- TiVWSi6 in Fmm2, orthorhombic: PET-MAD-S 1.6 (machine-learned potential) G_H 135.0 GPa, E_VRH 319.6 GPa, Voigt-Reuss-Hill Poisson ratio ν_VRH 0.183, longitudinal acoustic velocity (polycrystalline average) 7.425 km/s, transverse elastic wave velocity in the polycrystal 4.623 km/s, Debye temperature from elastic wave velocities 642.2 K
- TiAlCo4 in F-43m, cubic: MACE-MPA-0 (machine-learned potential) G_H 71.97 GPa, E_VRH 192.1 GPa, elastic modulus C11 268.8 GPa, elastic modulus C12 155.6 GPa, elastic modulus C44 84.51 GPa, Voigt-Reuss-Hill Poisson ratio ν_VRH 0.334
- LaAg3AuIn in R3m, rhombohedral: MACE-MPA-0 (machine-learned potential) G_H 20.95 GPa, E_VRH 57.29 GPa, highest Γ-point phonon frequency of the simulation cell 194.3 cm-1, Voigt-Reuss-Hill Poisson ratio ν_VRH 0.367, longitudinal acoustic velocity (polycrystalline average) 3.168 km/s, transverse elastic wave velocity in the polycrystal 1.451 km/s
- Y4AsSbBi2 in P2/m: PET-MAD-S 1.6 (machine-learned potential) G_H 35.05 GPa, E_VRH 86.94 GPa, Voigt-Reuss-Hill Poisson ratio ν_VRH 0.240, longitudinal acoustic velocity (polycrystalline average) 3.861 km/s, transverse elastic wave velocity in the polycrystal 2.258 km/s, Debye temperature from elastic wave velocities 241.8 K
- Ga3Al3As2Sb4 in P3m1, trigonal: PET-MAD-S 1.6 (machine-learned potential) G_H 31.01 GPa, E_VRH 78.08 GPa, elastic modulus C11 97.07 GPa, elastic modulus C12 35.25 GPa, elastic modulus C13 25.54 GPa, elastic modulus C33 120.1 GPa
- ordered Cd0.5Zn0.5GeO2 in Pm, monoclinic: MACE-MPA-0 (machine-learned potential) (remark: doubtful: the cell is unstable against strain in DFT) G_H 17.91 GPa, E_VRH 46.29 GPa, Voigt-Reuss-Hill Poisson ratio ν_VRH 0.292, longitudinal acoustic velocity (polycrystalline average) 3.464 km/s, transverse elastic wave velocity in the polycrystal 1.876 km/s, Debye temperature from elastic wave velocities 248.5 K
- TiSi2-type RuAl2: PBEsol G_H 110.0 GPa, E_VRH 274.2 GPa, Voigt-Reuss-Hill Poisson ratio ν_VRH 0.246, longitudinal acoustic velocity (polycrystalline average) 7.224 km/s, transverse elastic wave velocity in the polycrystal 4.191 km/s, Debye temperature from elastic wave velocities 578.6 K; vs expt.: Debye temperature = 520 K (orthorhombic TiSi2 type, ceramic, from elastic constants, ultrasonic pulse echo)
- CaPd2Au4 in I4/mmm, tetragonal: PET-MAD-S 1.6 (machine-learned potential) G_H 29.65 GPa, E_VRH 81.66 GPa, elastic modulus C11 142.0 GPa, elastic modulus C12 103.5 GPa, elastic modulus C13 80.34 GPa, elastic modulus C33 182.8 GPa
- ordered K1.5Na0.5Se in P-4m2, tetragonal: SevenNet-0 (machine-learned potential) G_H 5.67 GPa, E_VRH 15.44 GPa, elastic modulus C11 26.47 GPa, elastic modulus C12 16.88 GPa, elastic modulus C13 12.22 GPa, elastic modulus C33 30.54 GPa
- PbAg2Se2 in I4/mmm, tetragonal: PBEsol G_H 21.00 GPa, E_VRH 57.12 GPa, elastic modulus C11 99.18 GPa, elastic modulus C12 57.15 GPa, elastic modulus C13 46.95 GPa, elastic modulus C33 111.9 GPa
- Mg6Al2N in Fm-3m, cubic: PET-OMat-S (machine-learned potential) G_H 33.78 GPa, E_VRH 84.02 GPa, elastic modulus C11 89.49 GPa, elastic modulus C12 37.24 GPa, elastic modulus C44 40.11 GPa, Voigt-Reuss-Hill Poisson ratio ν_VRH 0.244
- LiCuSi4P6 in Cm, monoclinic: PBEsol G_H 44.44 GPa, E_VRH 113.7 GPa, highest Γ-point phonon frequency of the simulation cell 520.0 cm-1, E_mix (ref. CuSi2P3 and LiSi2P3, both Imm2) 5.455 meV per atom, Voigt-Reuss-Hill Poisson ratio ν_VRH 0.279, longitudinal acoustic velocity (polycrystalline average) 7.179 km/s